{"compound": "Ga₂Al₃P₅", "space_group": "C2, monoclinic", "method": "GGA-PBEsol", "polycrystalline shear modulus in the Voigt-Reuss-Hill approximation [GPa]": 48.38, "Hill-averaged Young's modulus [GPa]": 122.3, "Hill-averaged Poisson ratio": 0.264, "Vickers hardness predicted by an empirical model [GPa]": 7.306, "v_L (polycrystal) [km/s]": 7.010}
{"compound": "Ti2VGe6", "space_group": "C222", "method": "PET-MAD-S 1.6 (machine-learned potential)", "polycrystalline shear modulus in the Voigt-Reuss-Hill approximation [GPa]": 85.74, "Hill-averaged Young's modulus [GPa]": 206.9, "Hill-averaged Poisson ratio": 0.206, "v_L (polycrystal) [km/s]": 5.738, "isotropic aggregate V_S [km/s]": 3.490, "elastic Debye temperature θ_D [K]": 462.7}
{"compound": "Ga₅P₄Sb", "space_group": "I4̄m2, tetragonal", "method": "PET-OMat-S (machine-learned potential)", "polycrystalline shear modulus in the Voigt-Reuss-Hill approximation [GPa]": 40.65, "Hill-averaged Young's modulus [GPa]": 101.2, "single-crystal elastic constant C11 [GPa]": 125.6, "single-crystal elastic constant C12 [GPa]": 25.74, "single-crystal elastic constant C13 [GPa]": 47.45, "single-crystal elastic constant C33 [GPa]": 104.1}
{"compound": "Pt2PdAl", "space_group": "Fmmm", "method": "MACE-MPA-0 (machine-learned potential)", "polycrystalline shear modulus in the Voigt-Reuss-Hill approximation [GPa]": 56.35, "Hill-averaged Young's modulus [GPa]": 153.9, "Hill-averaged Poisson ratio": 0.365, "v_L (polycrystal) [km/s]": 4.295, "isotropic aggregate V_S [km/s]": 1.979, "elastic Debye temperature θ_D [K]": 268.5}
{"compound": "MgInAlSe4", "space_group": "I-4", "method": "GGA-PBEsol", "polycrystalline shear modulus in the Voigt-Reuss-Hill approximation [GPa]": 15.76, "Hill-averaged Young's modulus [GPa]": 40.51, "single-crystal elastic constant C11 [GPa]": 44.67, "single-crystal elastic constant C12 [GPa]": 19.78, "single-crystal elastic constant C13 [GPa]": 28.01}
{"compound": "Y₂AgSi", "space_group": "Amm2, orthorhombic", "method": "MACE-MPA-0 (machine-learned potential)", "polycrystalline shear modulus in the Voigt-Reuss-Hill approximation [GPa]": 29.32, "Hill-averaged Young's modulus [GPa]": 76.41, "Hill-averaged Poisson ratio": 0.303, "v_L (polycrystal) [km/s]": 4.358, "isotropic aggregate V_S [km/s]": 2.318, "elastic Debye temperature θ_D [K]": 267.8}
{"compound": "Ga3AlSb3As", "space_group": "Cm", "method": "GGA-PBEsol", "polycrystalline shear modulus in the Voigt-Reuss-Hill approximation [GPa]": 32.96, "Hill-averaged Young's modulus [GPa]": 82.69, "maximum zone-centre vibrational frequency of the computational cell [cm-1]": 330.4, "Hill-averaged Poisson ratio": 0.255, "Vickers hardness predicted by an empirical model [GPa]": 4.977, "v_L (polycrystal) [km/s]": 4.394}
{"compound": "CdSiTeO₆", "space_group": "P312, trigonal", "method": "SevenNet-l3i5 (machine-learned potential)", "polycrystalline shear modulus in the Voigt-Reuss-Hill approximation [GPa]": 53.66, "Hill-averaged Young's modulus [GPa]": 140.0, "single-crystal elastic constant C11 [GPa]": 278.6, "single-crystal elastic constant C12 [GPa]": 126.7, "single-crystal elastic constant C13 [GPa]": 57.48, "single-crystal elastic constant C33 [GPa]": 135.4}
{"compound": "tetragonal SnP", "method": "PET-OMAD-S (machine-learned potential)", "polycrystalline shear modulus in the Voigt-Reuss-Hill approximation [GPa]": 33.13, "Hill-averaged Young's modulus [GPa]": 83.37, "single-crystal elastic constant C11 [GPa]": 145.6, "single-crystal elastic constant C12 [GPa]": 66.49, "single-crystal elastic constant C13 [GPa]": 38.66, "single-crystal elastic constant C33 [GPa]": 46.18}
{"compound": "hexagonal K₃Bi", "space_group": "P6₃/mmc, hexagonal", "method": "PET-OMAD-S (machine-learned potential)", "polycrystalline shear modulus in the Voigt-Reuss-Hill approximation [GPa]": 6.23, "Hill-averaged Young's modulus [GPa]": 15.62, "single-crystal elastic constant C11 [GPa]": 21.11, "single-crystal elastic constant C12 [GPa]": 8.52, "single-crystal elastic constant C13 [GPa]": 3.00, "single-crystal elastic constant C33 [GPa]": 23.49}
{"compound": "CaO", "method": "GGA-PBEsol", "polycrystalline shear modulus in the Voigt-Reuss-Hill approximation [GPa]": 80.12, "Hill-averaged Young's modulus [GPa]": 195.3, "single-crystal elastic constant C11 [GPa]": 230.0, "single-crystal elastic constant C12 [GPa]": 58.68, "single-crystal elastic constant C44 [GPa]": 76.62, "Hill-averaged Poisson ratio": 0.219, "lab value": "shear modulus 76.1 GPa (polycrystal, 298 K), Young's modulus 200 GPa (ceramic), C11 221.89 GPa (rock salt, 298 K, sound velocities), C12 62.4 GPa (298 K, quoted from Dragoo and Spain), C44 81 GPa (NaCl type, single crystal, 298 K, adiabatic), Poisson's ratio 0.22 (polycrystal, 273 K)"}
{"compound": "KBaSb", "space_group": "F4̄3m, cubic", "method": "PET-OMat-S (machine-learned potential)", "polycrystalline shear modulus in the Voigt-Reuss-Hill approximation [GPa]": 7.44, "Hill-averaged Young's modulus [GPa]": 20.00, "single-crystal elastic constant C11 [GPa]": 34.19, "single-crystal elastic constant C12 [GPa]": 14.90, "single-crystal elastic constant C44 [GPa]": 6.25, "Hill-averaged Poisson ratio": 0.344}
{"compound": "Zn₄SSe₂Te", "space_group": "Amm2, orthorhombic", "method": "Stillinger-Weber (force field)", "polycrystalline shear modulus in the Voigt-Reuss-Hill approximation [GPa]": 34.15, "Hill-averaged Young's modulus [GPa]": 89.63, "maximum zone-centre vibrational frequency of the computational cell [cm-1]": 413.4, "Hill-averaged Poisson ratio": 0.312, "v_L (polycrystal) [km/s]": 4.955, "isotropic aggregate V_S [km/s]": 2.589}
{"compound": "LaLuNiCu", "space_group": "Amm2, orthorhombic", "method": "PET-OMat-S (machine-learned potential)", "polycrystalline shear modulus in the Voigt-Reuss-Hill approximation [GPa]": 21.02, "Hill-averaged Young's modulus [GPa]": 56.63, "Hill-averaged Poisson ratio": 0.347, "v_L (polycrystal) [km/s]": 3.272, "isotropic aggregate V_S [km/s]": 1.585, "elastic Debye temperature θ_D [K]": 190.3}
{"compound": "Ga7NAs6", "space_group": "R3m", "method": "PET-OMat-S (machine-learned potential)", "polycrystalline shear modulus in the Voigt-Reuss-Hill approximation [GPa]": 28.99, "Hill-averaged Young's modulus [GPa]": 75.32, "single-crystal elastic constant C11 [GPa]": 95.73, "single-crystal elastic constant C12 [GPa]": 55.53, "single-crystal elastic constant C13 [GPa]": 30.34, "single-crystal elastic constant C33 [GPa]": 139.7}
{"compound": "LaPdPb₂Si", "space_group": "I4mm, tetragonal", "method": "PET-MAD-S 1.6 (machine-learned potential)", "polycrystalline shear modulus in the Voigt-Reuss-Hill approximation [GPa]": 16.46, "Hill-averaged Young's modulus [GPa]": 46.02, "single-crystal elastic constant C11 [GPa]": 94.43, "single-crystal elastic constant C12 [GPa]": 77.35, "single-crystal elastic constant C13 [GPa]": 61.45, "single-crystal elastic constant C33 [GPa]": 89.92}
{"compound": "TiTa3Nb4", "space_group": "P4/mmm", "method": "PET-OMat-S (machine-learned potential)", "polycrystalline shear modulus in the Voigt-Reuss-Hill approximation [GPa]": 16.54, "Hill-averaged Young's modulus [GPa]": 48.00, "single-crystal elastic constant C11 [GPa]": 185.6, "single-crystal elastic constant C12 [GPa]": 162.6, "single-crystal elastic constant C13 [GPa]": 143.3, "single-crystal elastic constant C33 [GPa]": 204.4}
{"compound": "Mg₃HgTe₄", "space_group": "P4̄3m, cubic", "method": "PET-OMAD-S (machine-learned potential)", "polycrystalline shear modulus in the Voigt-Reuss-Hill approximation [GPa]": 8.61, "Hill-averaged Young's modulus [GPa]": 24.05, "single-crystal elastic constant C11 [GPa]": 45.07, "single-crystal elastic constant C12 [GPa]": 35.66, "single-crystal elastic constant C44 [GPa]": 12.89, "Hill-averaged Poisson ratio": 0.397}
{"compound": "YScZr", "space_group": "P3m1, trigonal", "method": "SevenNet-l3i5 (machine-learned potential)", "polycrystalline shear modulus in the Voigt-Reuss-Hill approximation [GPa]": 21.50, "Hill-averaged Young's modulus [GPa]": 57.99, "single-crystal elastic constant C11 [GPa]": 102.2, "single-crystal elastic constant C12 [GPa]": 50.19, "single-crystal elastic constant C13 [GPa]": 40.92, "single-crystal elastic constant C33 [GPa]": 106.7}
{"compound": "Mg₃Hf₂TiZr₃Pd₃", "space_group": "Cmm2, orthorhombic", "method": "PET-OMat-S (machine-learned potential)", "polycrystalline shear modulus in the Voigt-Reuss-Hill approximation [GPa]": 33.89, "Hill-averaged Young's modulus [GPa]": 88.78, "maximum zone-centre vibrational frequency of the computational cell [cm-1]": 242.6, "ΔH_mix relative to MgHfZrPd (P4mm) and MgTiZrPd (P4mm) [meV per atom]": 5.604, "Hill-averaged Poisson ratio": 0.310, "v_L (polycrystal) [km/s]": 4.056}
{"compound": "Mo₃Co₃Al₂", "space_group": "R32, rhombohedral", "method": "PET-OMat-S (machine-learned potential)", "polycrystalline shear modulus in the Voigt-Reuss-Hill approximation [GPa]": 46.69, "Hill-averaged Young's modulus [GPa]": 129.6, "single-crystal elastic constant C11 [GPa]": 257.1, "single-crystal elastic constant C12 [GPa]": 177.7, "single-crystal elastic constant C13 [GPa]": 148.3, "single-crystal elastic constant C33 [GPa]": 267.1}
{"compound": "Sc₂InAlN₄", "space_group": "R3̄m, rhombohedral", "method": "PET-OMAD-S (machine-learned potential)", "polycrystalline shear modulus in the Voigt-Reuss-Hill approximation [GPa]": 116.0, "Hill-averaged Young's modulus [GPa]": 292.6, "single-crystal elastic constant C11 [GPa]": 384.6, "single-crystal elastic constant C12 [GPa]": 125.9, "single-crystal elastic constant C13 [GPa]": 102.3, "single-crystal elastic constant C33 [GPa]": 409.4}
{"compound": "MgAs2O6", "space_group": "P-31m", "method": "PET-OMAD-S (machine-learned potential)", "polycrystalline shear modulus in the Voigt-Reuss-Hill approximation [GPa]": 81.35, "Hill-averaged Young's modulus [GPa]": 204.0, "single-crystal elastic constant C11 [GPa]": 337.0, "single-crystal elastic constant C12 [GPa]": 132.2, "single-crystal elastic constant C13 [GPa]": 52.60, "single-crystal elastic constant C33 [GPa]": 182.6}
{"compound": "BaCaZnIn", "space_group": "F4̄3m, cubic", "method": "PET-OMat-S (machine-learned potential)", "polycrystalline shear modulus in the Voigt-Reuss-Hill approximation [GPa]": 13.50, "Hill-averaged Young's modulus [GPa]": 34.71, "single-crystal elastic constant C11 [GPa]": 39.81, "single-crystal elastic constant C12 [GPa]": 20.58, "single-crystal elastic constant C44 [GPa]": 16.95, "Hill-averaged Poisson ratio": 0.286}